DFT results

DFT-PBEsol predicts that AlNbO4 in I-4m2, tetragonal (under biaxial strain of -1% in the (001) plane) has a volume of 11.3 Å³/atom.
SCAN gives RuW3CN3 in P-6m2, hexagonal a volume of 10.1 Å³/atom.
MACE-MPA-0 (machine-learned potential) predicts that Bi2ScAlO6 in R3, rhombohedral has a volume of 12.9 Å³/atom.
SevenNet-l3i5 (machine-learned potential) predicts that CdPb2S3 in Immm (-0.8% biaxial strain in the (001) plane) has a volume of 24.7 Å³/atom.
DFT (r2SCAN) gives MgSc3N in Pm-3m, cubic a volume of 18.5 Å³/atom.
PET-OMat-S (machine-learned potential) gives AlB3N3Sb in Cm a volume of 12.6 Å³/atom.
DFT-PBEsol gives CaPbO3 in C2/m, monoclinic a volume of 15.2 Å³/atom.
In the lab, unstrained GaN (P63mc) shows a volume of 11.52 Å³/atom (diffraction). GFN1-xTB (tight binding) predicts that wurtzite GaN in P63mc, hexagonal (under biaxial strain of -2% in the (10-10) plane) has a volume of 12.6 Å³/atom.